First-principles data

Compound & Symmetry & Case & Method & Remark & Result & experiment \\
\hline
C3 N3 Nb5 Ti1 & Cm & O-for-C substitution (site 2 of 3), x_O = 11.1% & GGA-PBE & - & density of states within about 0.4 eV of the Fermi energy 0.430 states/eV per atom & - \\
MgIn2Se4 & R-3m & sheet, 1 layer & HSEsol & - & calculated VBM–CBM gap 1.6 eV & - \\
Co1 Cu2 & P-3m1 & (11-20) slab, 6.2 Å thick film & MACE-MPA-0 (machine-learned potential) & - & γ_surf 1.8 J m-2 & - \\
In1 P1 Pt5 & P4/mmm & - & GGA-PBE & - & unit-cell parameter a 3.995 Å; c lattice constant 7.075 Å & a = 3.95, c = 6.981 Å (powder, Rietveld refinement) \\
sodium cuprate(III) (NaCuO2) & C2/m & - & GGA-PBEsol & - & calculated VBM–CBM gap 0.4 eV & - \\
Au1 Pd1 & P4/nmm & (1 0 0) slab, 7.2 Å thick film & EAM (force field) & - & γ_surf 1.4 J m-2 & - \\
Al5 Ni2 & C2/m & neutral Al-on-Ni antisite, periodic cell with 28 atoms & TPSS & - & density of states within about 0.4 eV of the Fermi energy 0.334 states/eV per atom & - \\
SrAl2Si2 & P-3m1 & (11-20) surface, 6.3 Å film & PBE+D3 & - & workfunction 3.8 eV & - \\
Chevrel-phase BaMo6S8 & - & Bi-for-Mo substitution, x_Bi = 8.33% & GGA-PBEsol & - & density of states within about 0.4 eV of the Fermi energy 0.395 states/eV per atom & - \\
MgCu2-type BaPd2 & - & - & r2SCAN meta-GGA & - & unit-cell parameter a 8.017 Å & a = 7.937 Å (MgCu2 type) \\
Ge1 N4 Si2 & Pm & neutral vacancy on the Ge sublattice (site 2 of 2), periodic cell with 42 atoms & HSE06 hybrid DFT & - & calculated largest eigenvalue gap in the neighborhood of the Fermi level 2.743 eV; calculated gap between the highest occupied and lowest unoccupied levels 1.124 eV; M_tot per cell 4 μ_B; largest local spin magnetic moment μ_spin 0.627 μ_B & - \\
Hf1 Se8 Zr3 & P-3m1 & - & PBE+D3(BJ) & - & enthalpy of formation -1.3 eV atom⁻¹ & - \\
D03-ordered triiron aluminide & - & neutral vacancy on the Fe sublattice (next to 4 Al and 4 Fe), periodic cell with 32 atoms & GGA-PBE & - & average outward relaxation of the first-neighbor shell around the defect -0.093 Å; largest displacement of a host atom 0.190 Å & - \\
Bi2Sb2S3TeSe2 & Cm & - & r2SCAN meta-GGA & doubtful: it includes the strain energy of another functional's geometry & alloy formation enthalpy from the Cm parent compounds Bi2Sb2S3Te3 and Bi2Sb2S3Se3 6.214 meV atom⁻¹ & - \\
Al2 Ga1 In1 N4 & Pm & - & HSE06@PBE & - & calculated largest eigenvalue gap in the neighborhood of the Fermi level 2.867 eV; calculated gap between the highest occupied and lowest unoccupied levels 2.867 eV & - \\
Mo3 Se8 Ta1 & - & neutral vacancy on the Se sublattice (site 4 of 4) in a sheet, periodic cell with 36 atoms & GGA-PBEsol & doubtful & workfunction 5.4 eV & - \\